Crystal, Symmetry, Functional, Bulk modulus [GPa], measured
orthorhombic VMoO₅ (vanadium molybdenum oxide), "Pmn2₁, #31", r²SCAN+rVV10, 109, -
orthorhombic MnO₂ (manganese oxide), "Pbcn, #60", r2SCAN, 239, "MnO2 (pyrolusite, P42/mnm): bulk modulus 260 GPa (isothermal)"
Ba3Cd2Sc2P2O5, I4/mmm, r2SCAN, 82, -
OsB, P-6m2, r2SCAN, 374, bulk modulus 431 GPa (powder)
tetragonal KLiMn₅Cu₂As₅, "P4̄m2, #115", r2SCAN, 43, -
tetragonal YMn₂GaGe (yttrium manganese gallium germanide), "I4mm, #107", r2SCAN, 84, -
rhombohedral BiAl₃Te₃ (bismuth aluminum telluride), "R3̄m, #166", r²SCAN+rVV10, 21, -
rhombohedral Ti₆Se₇S₂, "R3̄, #148", r2SCAN, 34, -
tetradymite-type Sb2Te2Se, R-3m, r²SCAN+rVV10, 31, "bulk modulus 44 GPa (powder, high-pressure X-ray diffraction)"
orthorhombic TiNbAs (titanium niobium arsenide), "Pnma, #62", r2SCAN, 167, -
orthorhombic La₉Ni₅O₁₉ (lanthanum nickel oxide), "Fmm2, #42", r²SCAN+U, 132, -
triclinic Fe₉(OH)₂₇·5H₂O, "P1, #1", r²SCAN+U+rVV10, 65, -
rhombohedral MgAl₂SiO₆, "R3̄, #148", r2SCAN, 248, -
monoclinic ZnCo₂MnO₄ (zinc cobalt manganese oxide), "Pm, #6", r²SCAN+U, 139, -
Mn4Ir2AlB2, Cmmm, r2SCAN, 174, -
CoPd2Se2, Ibam, r2SCAN, 109, -
trigonal MgCd₂As₂ (magnesium cadmium arsenide), "P3̄m1, #164", r²SCAN+rVV10, 62, -
cubic Cu₈Si (copper silicide), "Fm3̄m, #225", r2SCAN, 162, -
tetragonal Y₂Mo₂O₇ (yttrium molybdenum oxide), "I4₁/a, #88", r²SCAN+U, 195, -
orthorhombic LuCr₄Si₂ (lutetium chromium silicide), "Pnnm, #58", r2SCAN, 93, -
CaAl2Te4, P4/nbm, r²SCAN+rVV10, 31, -
V5Rh3, P-4m2, r2SCAN, 234, -
cubic Mn₃GeB, "Pm3̄m, #221", r2SCAN, 69, -
monoclinic Ti₄VO₅ (titanium vanadium oxide), "C2/m, #12", r2SCAN, 198, -